PBE gives the (11-20) surface of delta-WN in P-6m2 (8.5 Å film) (remark: doubtful: it includes the strain energy of another functional's geometry) an E_surf of 1.66 J/m². Measurements on the (110) surface of Ga1 P1 (F-43m) find an electron affinity of 3.74 eV ((110) face, photoemission ionisation energy less the band gap). r²SCAN gives a Ga1 P1(110) slab (11.5 Å film) a conduction band minimum below the vacuum level of 4.19 eV. LDA gives an ordered Hf0.5Ti0.5N(001) slab in Pmmn, #59 (10.5 Å film) a N(E) within ~0.2 eV of EF of 0.417 states/eV per atom. r²SCAN+rVV10 gives the (11-20) surface of MgCdS2 in P3m1 (6.1 Å film) a conduction band minimum below the vacuum level of 3.41 eV. As measured, GaSe (P-6m2) has an ionisation energy of 5.4 eV (ultraviolet photoemission in ultrahigh vacuum). rev-vdW-DF2 gives a sheet of beta-GaSe in P63/mmc (1 layer) a VBM depth below vacuum of 6.05 eV. r²SCAN+D4 gives a neutral Sb vacancy (next to 1 Al and 3 In) in In2AlSb3 in P3m1 (24-atom cell, from the pure elements) (remark: doubtful: it includes the strain energy of another functional's geometry) a ΔEf of 2.74 eV. BLYP gives the point defect Pb_{Ni} in 1T-NiTe2 in P-3m1, #164 (1 in 9) (remark: doubtful: it includes the strain energy of another functional's geometry) a substitutional energy of 0.82 eV. PBEsol predicts that the point defect V_{Ga}⁰ in Ga2 Li3 in R-3m, #166 (35-atom cell) has a N(E) within ~0.4 eV of EF of 0.243 states/eV per atom. LDA predicts that a CsCl-type CoAl(110) slab (10.1 Å film) has a N(E) within ~0.2 eV of EF of 0.622 states/eV per atom. r²SCAN predicts that Mg substituting for Ag in Li2AgSn in F-43m (1 in 8) has a cell parameter a of 6.563 Å, a mean distance between the dopant and its 8 nearest neighbours of 2.918 Å and a relative variation of the volume per atom of 1.331 %. In experiments on Ti (P63/mmc), the volume is 17.64 Å³/atom (diffraction). MACE-MPA-0 (machine-learned potential) predicts that fcc Ti has a cell volume per atom of 17.4 Å3/atom. SevenNet-l3i5 (machine-learned potential) predicts that the point defect Sn_{Si} (site 4 of 4) in Hf2 Mo1 Si4 Ti1 in Pm, #6 (1 in 16) has a substitutional energy of 2.16 eV. Measurements on TiO2 (anatase, I41/amd) find a band gap of 3.2 eV (bulk). HSE06 gives TiO2 in Pnma a theoretical energy gap of 4.48 eV. PBE gives a neutral Se-on-Bi antisite in Bi2O2Se in I4/mmm (25-atom cell) (remark: doubtful) a total magnetization of the cell of 0.407 μ_B and a maximum atom-resolved spin moment of 0.100 μ_B. WC gives the point defect V_{N}⁰ (site 1 of 3) in ordered Zr0.6Ti0.4N in R-3m, #166 (40-atom cell) a N(E) within ~0.4 eV of EF of 0.382 states/eV per atom. PW91 gives a L12 Au3Cu(111) slab (9.2 Å film) a N(E) within ~0.2 eV of EF of 0.234 states/eV per atom. HSE06@PBE predicts that a sheet of Hf4S5Se3 in Cm (1 layer) has a conduction band minimum below the vacuum level of 4.68 eV. r²SCAN gives Cd1 Mg4 O6 Zn1 in Pm, #6 a shear modulus (VRH average) of 95.74 GPa, a polycrystalline Young's modulus (Hill) of 240.6 GPa, an ω_max(Γ) of the simulation cell of 619.2 cm^-1, an enthalpy of mixing ΔH_mix from the P21/m end members Mg2ZnO3 and Mg2CdO3 of 16.07 meV per atom, a νH of 0.257 and a longitudinal sound velocity vl (polycrystalline) of 7.561 km/s. PBE gives Mg substituting for Cu in CaCuP in P63/mmc (1 in 8) (remark: doubtful) a N(E) within ~0.4 eV of EF of 0.228 states/eV per atom. Experimentally, bulk AlN (zinc blende, F-43m) has a band gap of 5.34 eV (indirect). HSE06@PBE gives a 3C-AlN(110) slab (6.2 Å film) a theoretical energy gap of 3.77 eV. In the lab, HfO2 (phase not stated) shows an electron affinity of 2.7 eV. PBE gives a t-HfO2(100) slab (5.4 Å film) a conduction band minimum below the vacuum level of 2.24 eV. LDA gives a neutral Sn interstitial in Sn4As3 in R-3m (28-atom cell) (remark: doubtful) a N(E) within ~0.4 eV of EF of 0.290 states/eV per atom. r²SCAN+D3(BJ) predicts that an ordered Sn0.5Si0.5O2(100) slab in I-4, #82 (8.0 Å film) has a VBM depth below vacuum of 8.82 eV. LDA (VWN) predicts that a two-dimensional crystal of 2H-SnS2 in P-3m1, #164 (1 layer) has a directionally averaged hole effective mass (harmonic mean) of 0.444 m₀. revPBE predicts that a sheet of 1T-HfSe2 in P-3m1 (1 layer) has a VBM depth below vacuum of 5.55 eV. PBE gives an Al3 Ni1(11-20) slab in R-3m, #166 (5.7 Å film) a work function φ of 4.28 eV. rigid-ion Morse (force field) predicts that Ge2 O5 Zn1 in Cmcm, #63 has a shear modulus (VRH average) of 89.57 GPa, a polycrystalline Young's modulus (Hill) of 232.4 GPa, an ω_max(Γ) of the simulation cell of 942.5 cm^-1, a νH of 0.298, a longitudinal sound velocity vl (polycrystalline) of 7.401 km/s and an aggregate shear-wave velocity VS of 3.973 km/s. r²SCAN+D3(BJ) predicts that ordered SnS1.5Se0.5 in C2/m, #12 has a cell volume per atom of 23.8 Å3/atom. PBE predicts that ScTe2Sb3Se in R3m has a cell parameter a of 4.248 Å, a unit cell dimension c of 39.55 Å, a crystallographic density Dx of 6.000 g/cm³, an avg. NN distance rNN of 2.948 Å and a separation of the closest pair of atoms of 2.860 Å. r²SCAN predicts that the point defect Au_{Pt} in C2 Cs2 Pt1 in P-3m1, #164 (1 in 6) (remark: doubtful) has a total magnetization of the cell of 0.993 μ_B. PBE predicts that the point defect P_{Se} (next to 1 Cd and 3 Mg) in ordered Mg0.5Cd0.5Se in P3m1, #156 (12.5% P) (remark: doubtful: the moment doesn't fit the electron count, so bands are partly filled on this k-mesh) has a total magnetization of the cell of 0.809 μ_B and a maximum atom-resolved spin moment of 0.179 μ_B. PBE+D4 gives a Ca1 O4 S1(110) slab in F-43m, #216 (9.0 Å film) a VBM depth below vacuum of 6.65 eV.